Computed values

Task: estimate the PBEsol result for tetragonal CoPd5Si3 in I-4m2.
Answer: electronic DOS in a window of about ±0.2 eV centered on the Fermi energy 0.347 states/eV per atom, Voigt–Reuss–Hill shear modulus 58.22 GPa, E_VRH 158.2 GPa, elastic modulus C11 268.4 GPa, elastic modulus C12 159.6 GPa and elastic modulus C13 131.3 GPa

Q: What does SCAN+rVV10 give for hexagonal Ni7Ta in P-6m2 (remark: doubtful: it includes the strain energy of another functional's geometry)?
A: The ΔE_f is -0.08 eV atom⁻¹.

Task: estimate the PBEsol result for rhombohedral ordered In0.25Ga0.75Ni in R-3m.
Answer: ΔE_f -0.33 eV atom⁻¹

Task: estimate the PBEsol result for InNbPt2 in P4/mmm.
Answer: atomic volume 16.6 Å3/atom

Task: estimate the AK13 result for trigonal NiPt2Si3Ti3 in P3m1 (-1% uniaxial strain along [11-20]) (remark: doubtful).
Answer: direction-averaged hole mass m_h (harmonic mean) 0.983 m_e

Task: estimate the PET-OMAD-S (machine-learned potential) result for orthorhombic CoSiZr in Pnma (+3% biaxial strain in the (100) plane, other dimensions held).
Answer: elastic strain energy 29.42 meV per atom and mean in-plane stress σ_∥ (positive = tensile) 10.25 GPa

Task: estimate the HSE06 result for hexagonal PtSnU in P-62m (remark: doubtful: it includes the strain energy of another functional's geometry).
Answer: ΔE_f -1.00 eV atom⁻¹

Task: estimate the PBEsol result for monoclinic AsInRb in C2/m.
Answer: atomic volume 32.5 Å3/atom

Q: What does MACE-MPA-0 (machine-learned potential) give for calcite-type AlBO3 in R-3c?
A: The atomic volume is 8.2 Å3/atom.
In the lab, it shows a volume of 7.91 Å³/atom (diffraction).

Q: What does r2SCAN+D3(BJ) give for Ga4Se3S in P63mc?
A: The ΔE_f is -0.71 eV atom⁻¹.

Task: estimate the HSE06 result for cubic BaTiO3 in Pm-3m (remark: doubtful: it includes the strain energy of another functional's geometry).
Answer: energy relative to the Amm2 phase 9.68 meV per atom

Q: What does r2SCAN give for monoclinic As2BaGeO8 in C2/m (-1.6% biaxial strain in the (001) plane)?
A: The atomic volume is 13.7 Å3/atom.